DFT results

BaSrPb2O6 in Imm2, +3% shear strain between [100] and [010] | WC | electron band mass: 0.45 mₑ
ScAlN2 in P3m1 | PET-OMat-S (machine-learned potential) | volume per atom: 13 Å³ per atom
B2 NbRu in Pm-3m | vdW-DF-cx | volume per atom: 16 Å³ per atom; vs measured: volume = 16.14 Å³/atom (diffraction)
Zr2CN in No. 166, -1% biaxial strain parallel to (0001) | RPBE | near-Fermi-level density of states (DOS, window half-width ≈ 0.2 eV): 0.260 states/eV per atom | ⟨vF⟩: 8.007 10⁵ m/s | E(ε) − E(0): 3.959 meV atom⁻¹ | direction-averaged in-plane stress σip (positive for tension): -5.080 GPa